thallium technetium chloride Tl<sub>2</sub>TcCl<sub>6</sub> (space group Fm-3m) by DFT (r2SCAN) -> E<sub>form</sub> -1.19 eV per atom
Br<sub>2</sub>H<sub>4</sub>N (space group I4mm) by r2SCAN+rVV10 -> V/N 16.5 Å³ per atom
RbBr3 (space group I4/mcm) by hybrid DFT (HSE06) -> computed E<sub>gap</sub> 2.98 eV
AsCrO<sub>4</sub> (space group I4<sub>1</sub>md) by hybrid DFT (HSE06) -> E<sub>form</sub> -1.68 eV per atom [experiment: AsCrO4 (phase not stated): formation enthalpy = -1062.1 kJ/mol, or -1.8347 eV/atom (298.15 K)]
Nb3Zn (space group Pm-3n) by DFT (r2SCAN) -> E<sub>form</sub> -0.02 eV per atom
lutetium oxide Lu<sub>2</sub>O<sub>3</sub> (space group Fddd) by DFT (PBE) -> V/N 15.4 Å³ per atom [experiment: Lu2O3 (I213): volume = 14.02 Å³/atom (diffraction)]
rubidium phosphide Rb<sub>2</sub>P<sub>3</sub> (space group Fmmm) by DFT (r2SCAN) -> V/N 32.2 Å³ per atom [experiment: volume = 31.77 Å³/atom (diffraction)]
LaMgSi2 (space group I41/amd) by DFT (PBE) -> V/N 21.6 Å³ per atom
C<sub>2</sub>O<sub>5</sub>Tm<sub>6</sub> (space group R-3m) by DFT (r2SCAN) (remark: 4f moments left out) -> magnetization M 0.00 μB/atom
tetragonal Na<sub>3</sub>S<sub>4</sub>Sb by r2SCAN+rVV10 -> elastic shear modulus 10.6 GPa, Young's modulus 28 GPa
vanadium boride V<sub>2</sub>B (space group I4/m), nonmagnetic calculation by DFT (PBE) -> E<sub>form</sub> -0.57 eV per atom
Co5Ni3B7 (space group Pmm2) by DFT (r2SCAN) -> E<sub>form</sub> -0.24 eV per atom